Computed values

CaMnRhP2 [I-4m2], (100) surface, 3.9 Å film / PBEsol+SOC / work function: 3.55 eV
tetragonal AlGa$_3$Co$_4$ (110) surface [P4/mmm], 6.0 Å slab / HISS / work function: 4.66 eV
tetragonal CuPt$_2$Hf (100) surface [I4/mmm], 4.0 Å slab / DFT-HSE06 / work function: 4.68 eV
WNbS$_3$Se, Sb dopant on a Se site in a sheet, substituted fraction x = 1/6 / DFT-HSE06 (remark: doubtful) / work function: 6.03 eV
monoclinic Sn$_4$CuAu$_2$ (001) surface [C2/m], 17.6 Å slab / HSE12 / work function: 4.39 eV
tetragonal Y$_2$LaMg$_5$ (100) surface [I4/mmm], 10.6 Å slab / DFT-r2SCAN / work function: 3.50 eV
GaInYLa, slab cut parallel to the (110) plane, thickness ≈ 8 Å, Tl substituted for the outermost In / DFT-r2SCAN / work function: 3.58 eV
tetragonal InRh$_2$Nb$_2$Sb (110) surface [I-42d], 4.3 Å slab / DFT-r2SCAN / work function: 4.30 eV
YGa4 [Imma], (100) surface, 6.6 Å film / DFT-PBEsol / work function: 3.87 eV
hexagonal CuAu$_2$ (10-10) surface [P-62m], 19.5 Å slab / r2SCAN+D3(BJ) / work function: 4.90 eV
Y6Rh5Ga [Immm], (001) surface, 7.2 Å film / DFT-HSE06 / work function: 3.51 eV
WSeTe, free-standing 2D crystal / DFT-PBEsol / work function: 4.55 eV
V$_2$AlC (vanadium aluminum carbide), slab cut parallel to the (11-20) plane, ca. 7 Å thick, in the ordered crystal's own setting, outermost Al sites occupied by Sn / optPBE-vdW / work function: 4.10 eV
1T'-WTe2 [P21/m], sheet, 4 layers / rVV10 / work function: 4.64 eV [measured: WTe2 (Pmn21): work function 4.9 eV ((001) face, laser ARPES)]
Pt3Au2, (0001) film, about 12 Å thick ({111} on the underlying cubic axes) / DFT (LDA) / work function: 6.28 eV
orthorhombic MgBa$_3$Ge$_2$ (010) surface [Ibam], 23.0 Å slab / vdW-DF3-opt2 / work function: 2.35 eV
orthorhombic AlPd$_2$Sr (010) surface [Pmmn], 13.7 Å slab / DFT-HSE06 / work function: 3.51 eV
orthorhombic WTaSi (010) surface [Ima2], 9.0 Å slab / vdW-DF-cx / work function: 3.74 eV
cubic Zn$_2$NiCo (110) surface [Fm-3m], 6.0 Å slab / DFT-PBEsol / work function: 4.85 eV
orthorhombic GaCuZr (010) surface [Pnma], 8.3 Å slab / DFT-HSE06 / work function: 4.26 eV
trigonal Sn$_2$NiPd (11-20) surface [P-3m1], 8.0 Å slab / vdW-DF3-opt1 / work function: 4.66 eV
InCu$_2$Hf, slab cut parallel to the (110) plane, thickness ≈ 9 Å, Au substituted for the outermost Cu / HISS / work function: 4.93 eV
tetragonal Al$_4$Co$_5$Ta (101) surface [P4/mmm], 8.2 Å slab / mBEEF / work function: 4.29 eV
orthorhombic MoZrSi (100) surface [Pnma], 13.9 Å slab / DFT-HSE06 / work function: 2.91 eV
Rh8Cu [I4/mmm], (100) surface, 8.0 Å film / DFT-PBEsol / work function: 4.58 eV
rhombohedral Ni$_8$Ta$_5$ (10-11) surface [R-3m], 12.2 Å slab / DFT-PBEsol / work function: 4.60 eV
Cu$_2$Sb$_2$Se$_5$, neutral Se-on-Cu antisite defect in a sheet, supercell of 36 atoms / DFT-PBEsol (remark: doubtful) / work function: 5.36 eV
tetragonal CuRuMo$_2$ (110) surface [P4mm], 4.5 Å slab / DFT-HSE06 / work function: 4.62 eV
tetragonal PtSrGe$_3$ (100) surface [I4mm], 6.7 Å slab / rVV10 / work function: 4.06 eV
Sn$_2$Ag$_2$Ba$_3$, slab cut parallel to the (001) plane, ca. 8 Å thick, in the ordered crystal's own setting, outermost Sn sites occupied by Pb / DFT-PBEsol / work function: 2.81 eV
hexagonal Ga$_3$RhY$_2$ (10-10) surface [P6$_3$/mmc], 14.2 Å slab / DFT-PBEsol / work function: 3.11 eV
tetragonal CuAgCaSi$_2$ (100) surface [I-4m2], 6.2 Å slab / DFT-r2SCAN / work function: 4.05 eV